Calculated properties

tetragonal PbTiO3 (P4mm) | HSE06 | calculated E_gap: 2.90 eV
ScBi2GaO6 (R-3), -3% biaxial strain in the (0001) plane | LDA | calculated E_gap: 2.18 eV
IrCuAl3 (P3m1), -1.2% biaxial strain in the (10-10) plane | PBEsol | calculated E_gap: 0.00 eV
rock-salt ZnO, -0.8% biaxial strain in the (001) plane | GW (G0W0 from LDA) | calculated E_gap: 2.63 eV; vs experiment: unstrained ZnO (phase not stated): band gap = 3.2 eV (probably optical gap)
B2PSb (P3m1) | PBE | calculated E_gap: 0.36 eV
Ga3AlN4 (Pm), Pm order with 42% unlike pairs | HSE06@PBE | calculated E_gap: 3.75 eV; vs experiment: Al0.25Ga0.75N (alloy): optical gap = 4.2 eV (film, nanostructure, 10 K, approximate absorption edge, waveguide layer in GaN quantum dot heterostructure, photoluminescence excitation)
Ru8GeSi7 (Cm) | PBEsol | calculated E_gap: 0.00 eV
Y2InGaO6 (P-6m2) | r2SCAN | calculated E_gap: 2.84 eV
Sn2GeSiO8 (P3m1) | HSE06@PBE | calculated E_gap: 3.70 eV
AgSbSSe (R3m), on the lattice of AgAuSSe | PBEsol | calculated E_gap: 0.00 eV
Ag3TaSb2O9 (P-3m1), on the lattice of Na3TaSb2O9 | PBE0@PBE | calculated E_gap: 3.95 eV
RbMg4LaAs4 (P2/m) | r2SCAN0 | calculated E_gap: 2.43 eV
YRu3Si2 (P6/mmm), -1.5% biaxial strain in the (11-20) plane, other dimensions held | revTPSS | calculated E_gap: 0.00 eV
MgZnTe2 (Pmn21) | PBEsol | calculated E_gap: 1.66 eV
Ba3N (P63/mcm) | MS2 | calculated E_gap: 0.00 eV; vs experiment: band gap = 0 eV (metallic, no gap)
InGaS2 (P63mc) | HSE06@PBE | calculated E_gap: 1.78 eV